## vacancy-ordered double perovskite Rb2PtCl6 (space group Fm-3m)
DFT-PBE results
volume: 29.8 Å³/atom
lab value: volume 26.81 Å³/atom (diffraction)

## Zn6SeTe5 (space group P3m1, No. 156), ε_[1-100] = +2%, uniaxial
DFT-PBEsol results
volume: 27.3 Å³/atom

## Al5P2As3 (space group R3m, No. 160)
DFT-PBEsol results
formation energy: -0.49 eV/atom

## AuSn2Bi2 (space group C222, No. 21)
DFT-r2SCAN results
density: 10.12 g/cm³
mean distance to the nearest neighbour: 2.953 Å
lattice constant a: 6.596 Å
lattice constant b: 12.61 Å
lattice constant c: 6.728 Å
mean distance from the Bi site to its 4 nearest neighbours: 3.091 Å

## Ba2PbSnO6 (space group P4/mmm, No. 123), +1% biaxial strain parallel to (001)
DFT-r2SCAN results
strain normal to the (001) plane: -0.550 %

## AgHf2Sb3 (space group P-4m2, No. 115)
DFT-PBEsol results
bulk modulus: 104 GPa

## TaNbCo6 (space group P4/mmm, No. 123), +2.4% uniaxial deformation along [001], cell otherwise fixed
PW91 results
density of states within about 0.2 eV of the Fermi level: 1.113 states/eV per atom

## Al3CoN (space group R3m, No. 160)
DFT-PBEsol results
density of states within about 0.2 eV of the Fermi level: 0.687 states/eV per atom
spin polarisation near the Fermi level: -26.76 %
largest spin moment on one atom: 0.469 μB

## InB5N6 (space group P-62m, No. 189), under 2 GPa pressure
SCAN results
calculated smallest direct gap: 2.551 eV

## TiMoN2 (space group P-6m2, No. 187), under 3 GPa pressure
DFT-r2SCAN results
density of states within about 0.2 eV of the Fermi level: 0.275 states/eV per atom
mean Fermi velocity: 2.209 10⁵ m/s

## chalcopyrite AgGaS2 (space group I-42d), +2% biaxial strain in the (001) plane
PET-OMAD-S+D3(BJ) (machine-learned potential) results
energy relative to the unstrained cell: 2.737 meV/atom
mean in-plane stress, positive in tension: 1.007 GPa

## W5MoN6 (space group P3m1, No. 156)
PET-OMAD-S (machine-learned potential) results
shear modulus (Hill average): 87.30 GPa
Young's modulus (Hill average): 238.3 GPa
elastic constant C11: 356.2 GPa
elastic constant C12: 204.3 GPa
elastic constant C13: 249.5 GPa
elastic constant C33: 658.8 GPa

## Mg3As2 (space group Pn-3m), +0.8% biaxial strain in the (001) plane
DFT (LDA) results
remark: without LO-TO splitting
highest zone-center phonon: 367 cm-1

## PbHfO3 (space group Amm2), +1.2% biaxial strain in the (100) plane
GLLB-SC results
hole mass (harmonic mean over directions): 0.671 m_e

## BaCu3O4 (space group Cmmm), +1.2% shear strain between [100] and [001]
DFT (LDA) results
density of states within about 0.2 eV of the Fermi level: 0.371 states/eV per atom
energy relative to the unstrained cell: 0.148 meV/atom
shear stress: 0.258 GPa

## rutile RuO2, -1.2% biaxial strain parallel to (001)
GFN1-xTB (tight binding) results
energy relative to the unstrained cell: 2.204 meV/atom
mean in-plane stress, positive in tension: -3.713 GPa